Simulation summary

[r2SCAN, from the optical spectrum] Li4MgHf15N20 [P4/m, tetragonal]: Drude plasma frequency = 5.08 eV
[r2SCAN+rVV10] OsTe3 [Pnnm, orthorhombic]: atomic volume = 25.9 A^3/atom
[r2SCAN+U] Sr4Cu2O7 [C2/m, monoclinic]: net magnetization = 0.00 μB per atom
[r2SCAN] TiPd5Hg2 [P4/mmm]: bulk modulus B = 158 GPa
[r2SCAN] CaSi(BO3)2 [R-3, rhombohedral]: ρ_calc = 3.28 g cm⁻³, decomposition energy (negative if stable) = 64 meV per atom, atomisation energy per atom = 6.49 eV/atom
[r2SCAN] reidite (zirconium orthosilicate) [I4_1/a, tetragonal]: bulk modulus B = 246 GPa [experimental value: ZrSiO4 (zircon, I41/amd): bulk modulus = 224.9 GPa (single crystal, 300 K, single-crystal X-ray diffraction in diamond-anvil cell)]
[r2SCAN+rVV10] (SF3)(BF4) [P213]: atomic volume = 18.7 A^3/atom [experimental value: (SF3)(BF4) (Pnma): volume = 13.77 Å³/atom (diffraction)]
[r2SCAN] ZrNi4Zn [F-43m, cubic]: net magnetization = 0.00 μB per atom
[r2SCAN+rVV10] MgGe3Se6 [R3]: atomic volume = 23.8 A^3/atom
[r2SCAN+rVV10] Li2PbTeO6 [R3, rhombohedral]: net magnetization = 0.00 μB per atom
[r2SCAN+rVV10] AgMg2InSe4 [Cm, monoclinic]: aa component of the lattice thermal conductivity tensor at room temperature (BTE with r2SCAN force constants) = 0.82 W m-1 K-1, b-axis lattice thermal conductivity at room temperature from the Boltzmann transport equation with r2SCAN = 1.50 W m-1 K-1, phonon thermal conductivity along the c axis at room temperature from r2SCAN Boltzmann transport calculations = 1.02 W m-1 K-1, phonon mean free path at 50% cumulative lattice thermal conductivity at room temperature (BTE, r2SCAN) = 6.8 nm, isotopically pure average lattice thermal conductivity at room temperature (r2SCAN, BTE) = 1.14 W m-1 K-1, 4ph scattering rate Γ_4ph normalised by the total rate for heat-carrying modes at room temperature (BTE with r2SCAN force constants) = 30.0 %
[r2SCAN] double perovskite bismuth iron chromium oxide, (0001) surface plane: surface energy per unit area = 0.90 J/m²